Q: What does PBEsol give for BiSrO₂I (space group Cmcm, orthorhombic) (ε_biax = -1% in the (010) plane)?
A: The cell length a is 5.800 Å, the cell length b is 13.54 Å, the c-axis lattice parameter is 5.685 Å, the density is 6.777 g/cm3, the average nearest-neighbor distance is 2.521 Å and the distance from iodine to the closest atom in its first coordination shell is 3.497 Å.
In experiments on BiSrO2I (Cmcm), a = 5.872, b = 13.534, c = 5.736 Å (diffraction, on the paper's own axes).

Task: estimate the r2SCAN+D3(BJ) result for ordered In₀.₂Ga₀.₄Al₀.₄As (space group I-4m2, tetragonal).
Answer: harmonic average of the effective mass of holes over crystal directions 0.176 m₀

Q: What does PBE give for In2BAlN4 (space group Cm)?
A: The ΔEf is -0.21 eV per atom.

Task: estimate the MACE-MPA-0 (machine-learned potential) result for NiRu₅ (space group P-6m2, hexagonal).
Answer: compression modulus 304 GPa

Task: estimate the LDA result for SnZrTe (space group P4/nmm, tetragonal) (lattice fixed to that of ZrGeTe).
Answer: calculated energy band gap 0.00 eV

Task: estimate the PW91 result for In₂CTe (space group R3m, rhombohedral) (+1.5% equibiaxial strain in (0001), other strain components zero).
Answer: calculated energy band gap 0.00 eV

Q: What does PBEsol give for VCuOTe (space group P4/nmm, tetragonal) (ε_biax = -0.5% in the (001) plane)?
A: The cell length a is 3.571 Å, the c-axis lattice parameter is 9.450 Å, the density is 7.112 g/cm3, the average nearest-neighbor distance is 2.303 Å, the distance from tellurium to the closest atom in its first coordination shell is 2.659 Å and the maximum distance from Te to its first-shell neighbors is 2.659 Å.

Q: What does PBE give for MnFe3Pt4 (space group I4/mmm) (remark: not the ground state)?
A: The ΔEf is -0.24 eV per atom.